[r2SCAN meta-GGA] Cd5HgSSe5 (P3m1): computed VBM–CBM gap = 0.7 eV
[HSE06 hybrid DFT] Ti2VMo2 (R-3m): computed VBM–CBM gap = 0.0 eV
[DFT (PBEsol)] P₃Cl₁₄Br (#87), -1% uniaxial strain along [110]: computed VBM–CBM gap = 1.9 eV
[SOGGA] Rb₃CrTe₄ (#217), -1.5% biaxial strain in the (001) plane: computed VBM–CBM gap = 0.0 eV
[r2SCAN meta-GGA] iron telluride (#87): computed VBM–CBM gap = 0.0 eV
[DD-RSH-CAM] AgHgPS₂O₂ (#5): computed VBM–CBM gap = 3.3 eV
[HISS] InCrGaF6 (C2): computed VBM–CBM gap = 4.6 eV
[rev-vdW-DF2] ZrSi₅CGe₅ (#156): computed VBM–CBM gap = 0.0 eV
[SCAN+rVV10] Cs₃NaTe₄ (#71), -0.8% uniaxial strain along [001]: computed VBM–CBM gap = 0.5 eV
[HSE06 hybrid DFT] MoCo₄Ga₃ (#123): computed VBM–CBM gap = 0.0 eV
[PBEsol0] CsRbLi4As2 (Pmm2): computed VBM–CBM gap = 1.9 eV
[RS-DDH] SrLa₂TiO₆ (#148): computed VBM–CBM gap = 5.2 eV
[HSE06 hybrid DFT] ZrTiPd2Si2 (I-4): computed VBM–CBM gap = 0.0 eV
[MS0] In₄AlP₃Sb₂ (#44): computed VBM–CBM gap = 0.3 eV
[r2SCAN meta-GGA] Co₅CuP (#123): computed VBM–CBM gap = 0.0 eV
[RS-DDH] SrPbMo2O8 (I-4), +1.6% uniaxial strain along [001]: computed VBM–CBM gap = 5.0 eV
[HSEsol] TaNb₃As₂P₂ (#8): computed VBM–CBM gap = 0.0 eV
[GW (G0W0@r²SCAN)] copper selenophosphate (#31), +3% uniaxial strain along [100], other dimensions held (remark: doubtful: the result may owe much to the strain of another method's geometry): computed VBM–CBM gap = 0.5 eV [experimental value: Cu3PSe4 (Pmn21): optical gap = 1.4 eV (at room temperature, by diffuse reflectance, on a powder)]
[MS0] NbPt₄Se₈Te₂ (#156), at 0.5 GPa: computed VBM–CBM gap = 0.0 eV
[DFT (PBEsol)] MgCd2Te3 (C222), C222 order with 27% unlike pairs: computed VBM–CBM gap = 0.6 eV
[vdW-DF2] Ba₂ZnS₃ (#62): computed VBM–CBM gap = 2.1 eV [experimental value: band gap = 3.18 eV (powder, optical absorption spectrum)]
[HSE06 hybrid DFT] Bi₈Te₃ (#166), at 8 GPa: computed VBM–CBM gap = 0.0 eV
[HSE12s] Al₈P₃Sb₅ (#156), on the lattice of Ga8P3Sb5: computed VBM–CBM gap = 0.6 eV
[HSE12s] Cd₂ZnS₂Te (#156), +0.75% uniaxial strain along [1-100]: computed VBM–CBM gap = 0.6 eV
[B3PW91] Ba₂CoZnO₂S₂ (#156), on the lattice of Sr2CoZnO2S2: computed VBM–CBM gap = 2.9 eV
[r²SCAN0] Na3AlF6 (I4/mmm): computed VBM–CBM gap = 8.6 eV
[GW (G0W0@r²SCAN)] LaScAl2O6 (P-3m1): computed VBM–CBM gap = 5.5 eV
[GW (G0W0@PBE)] Sb (Im-3m): computed VBM–CBM gap = 0.0 eV [experimental value: Sb (amorphous): band gap = 0.1 eV]
[HSE06 hybrid DFT] ZnTeSe4 (P2/c): computed VBM–CBM gap = 0.0 eV
[AM05+U] NaNi₂Ga (#194): computed VBM–CBM gap = 0.0 eV
[rVV10] C₅H₅N₃O (#2), at 8 GPa: computed VBM–CBM gap = 1.6 eV
[HSEsol] Hf₂RuAl₃ (#194), +2.4% uniaxial strain along [11-20]: computed VBM–CBM gap = 0.0 eV